| Crystal | Symmetry | System | Theory | Result | measured |
|---|---|---|---|---|---|
| HgTl2PbBr4 | C2/m | (010)-plane biaxial strain: -0.75% | HSE06 | computed Eg^dir 2.914 eV | - |
| SnCl3Br | Pmn21 | at 1.5 GPa | GLLB-SC | computed Eg^dir 5.130 eV | - |
| ordered ScTa0.5Nb0.5O4 | P2 | - | HSE06 | computed Eg^dir 5.372 eV; GH 78.12 GPa; E_Hill 206.1 GPa; Hill-averaged Poisson ratio 0.319; longitudinal sound velocity vl (polycrystalline) 7.074 km s⁻¹; transverse wave speed cT in a polycrystalline solid 3.648 km s⁻¹ | - |
| α-bismuth(III) oxide | - | under 10 GPa | SCAN | computed Eg^dir 2.603 eV | Bi2O3 (β, tetragonal, P-421c) at ambient pressure: band gap 2.58 eV |
| Hf2TiSiC4 | P3m1 | under 2 GPa | r2SCAN | computed Eg^dir 1.301 eV | - |
| CuAl3P2Se2 | P-4m2 | +2% biaxial strain in the (001) plane, other dimensions held | M06-SX | computed Eg^dir 2.155 eV | - |
| ordered Zr0.25Ti0.75S2 | R-3m | - | HSE12s | computed Eg^dir 0.854 eV | - |
| 2H-tungsten diselenide | P63/mmc | - | HSE06 | computed Eg^dir 1.935 eV | smallest direct gap 1.62 eV (spectroscopic ellipsometry) |